Computed values

According to r2SCAN, the hafnium titanium tantalum germanide Hf3TiTa4Ge4 (I4mm) has a N(E) within ~0.4 eV of EF of 0.412 states/eV per atom, a maximum zone-centre phonon frequency ω_max of the modelled cell of 250.4 cm⁻¹ and an energy of mixing ΔE_mix (reference states: HfTaGe and TiTaGe, both in space group P4/nmm) of 8.250 meV/atom.
According to r2SCAN, the lutetium indium selenide LuInSe2 (R3m) (-0.5% biaxial strain in the (0001) plane) has a min. optical phonon freq. at Γ (imag. as negative) of 37.89 cm⁻¹.
According to PBEsol, MoPt2 (Immm) (-1% uniaxial strain along [100]) has a volume of 14.8 Å³ per atom. In the lab, unstrained MoPt2 (Immm) shows a volume of 14.77 Å³/atom (diffraction).
According to PBEsol, the cesium yttrium thallium iodide CsYTl2I6 (R3) has a theoretical energy band gap of 2.76 eV.
At the PBEsol level, Ga5P4As (I-4m2) (remark: without LO-TO splitting) shows a maximum zone-center phonon frequency (no LO-TO splitting) of 378 cm⁻¹.
According to PET-OMat-S (machine-learned potential), the Mg-Sc-Ag-Zn compound Mg2Sc2Ag3Zn (P-4m2) has a min. optical phonon freq. at Γ (imag. as negative) of 47.25 cm⁻¹.
According to PBEsol, ordered Ga0.5Al0.5Bi (R3m) has a N(E) within ~0.2 eV of EF of 0.056 states/eV per atom.
At the evGW0@r²SCAN level, the strontium potassium thallium oxide Sr2KTl3O4 (Cm) shows a theoretical energy band gap of 2.35 eV.
According to PBEsol, HfZrCoNi (Amm2) (-1% biaxial strain in the (001) plane) has a N(E) within ~0.2 eV of EF of 0.779 states/eV per atom, an average Fermi velocity of 3.067 10⁵ m/s, a strain energy per atom of 1.378 meV/atom and an avg. in-plane stress (+ = tension) of -1.466 GPa.
According to HSE06, the zinc tin antimonide ZnSnSb2 (Cm) has a N(E) within ~0.4 eV of EF of 0.073 states/eV per atom.
At the HSE06 level, Li2TeBr4I2 (I4/m) shows a volume of 37.1 Å³ per atom.
According to HISS, Ca3SeSi2C (Cmmm) has a volume of 27.8 Å³ per atom.
According to r2SCAN, ordered Si0.25Ge0.75N (Pm) has a static εr of 9.4.
At the r2SCAN level, Pd9AlIn2 (Immm) shows a formation enthalpy of -0.54 eV per atom.
According to RS-DDH, the yttrium vanadium oxide YVO4 (P4/nbm) has a theoretical energy band gap of 4.00 eV. When YVO4 (I41/amd) is measured, the optical gap is 4.0 eV (absorption edge, approximate).
At the HSE06+D3(BJ) level, SnTi2Se6 (R-3) shows a volume of 22.0 Å³ per atom.
At the r2SCAN level, Ba2Ag5AsSe5S (Cm) shows a min. optical phonon freq. at Γ (imag. as negative) of -156.6 cm⁻¹.
At the HSE06 level, the hafnium cobalt boride HfCo3B (Pm-3m) shows a polycrystalline longitudinal sound velocity of 6.100 km/s, a polycrystalline transverse sound velocity of 3.351 km/s and a θD^el of 499.9 K.
At the r2SCAN level, CsRbLiInH6 (P3m1) (-0.8% biaxial strain in the (0001) plane) shows a theoretical minimum direct energy gap of 2.254 eV.
According to PET-OMat-S (machine-learned potential), Li2HgSnSeTe3 (Cm) (+0.8% uniaxial strain along [010]) has a min. optical phonon freq. at Γ (imag. as negative) of 31.75 cm⁻¹.
At the HSE06+D3(BJ) level, Ti2SiAsTe2 (P-4m2) shows a formation enthalpy of -0.80 eV per atom.
At the PBEsol+U level, the nickel palladium silver oxide NiPdAg2O4 (P2/m) (+2% biaxial strain in the (001) plane) shows a volume of 12.4 Å³ per atom.
At the HSE06 level, HgMn3SeTe3 (P3m1) (on the lattice of HgZn3SeTe3) shows a theoretical energy band gap of 1.04 eV.
At the MACE-MPA-0 (machine-learned potential) level, the Hf-Cu compound Hf2Cu (P4/mmm) shows a volume of 18.7 Å³ per atom. In the lab, Hf2Cu (I4/mmm) shows a volume of 18.64 Å³/atom (diffraction).
At the r2SCAN level, the cesium barium iridium hydride CsBaIrH6 (F-43m) (remark: doubtful) shows a direction-averaged hole mass mh (harmonic mean) of 7.538 m0.
According to LDA, CaCu2SiS4 (I-42m) (remark: without LO-TO splitting) has a maximum zone-center phonon frequency (no LO-TO splitting) of 528 cm⁻¹.
According to PBEsol, the barium nickel silver arsenide Ba2NiAgAs2 (P-6m2) (remark: doubtful) has a basal-plane ρe-ph at room temperature of 23.56 micro-ohm cm, a phonon-limited resistivity along the c axis at room temperature of 4312 micro-ohm cm, a dimensionless electron–phonon coupling λel-ph of 0.466 and an average distance an electron travels between collisions at room temperature of 10.75 nm.
According to PBEsol, Cd2PbS2Se (P1) has a direction-averaged hole mass mh (harmonic mean) of 0.371 m0, a Hill shear modulus of 22.15 GPa, a Young's modulus (Voigt–Reuss–Hill average) of 54.18 GPa, a VRH Poisson's ratio of 0.223 and a polycrystalline longitudinal sound velocity of 2.999 km/s.
According to BEEF-vdW, the indium gallium bismuth sulfide InGaBi2S2 (Cm) (remark: doubtful) has a direction-averaged hole mass mh (harmonic mean) of 0.217 m0.
According to PBEsol, the vanadium niobium molybdenum silicide V2NbMoSi4 (Pmm2) has a min. optical phonon freq. at Γ (imag. as negative) of 99.71 cm⁻¹.
According to GFN1-xTB (tight binding), In2AlGaP3As (Cm) has a volume of 23.9 Å³ per atom.
At the HSE06 level, ordered SnP0.5As0.5 (R3m) shows a theoretical energy band gap of 1.27 eV.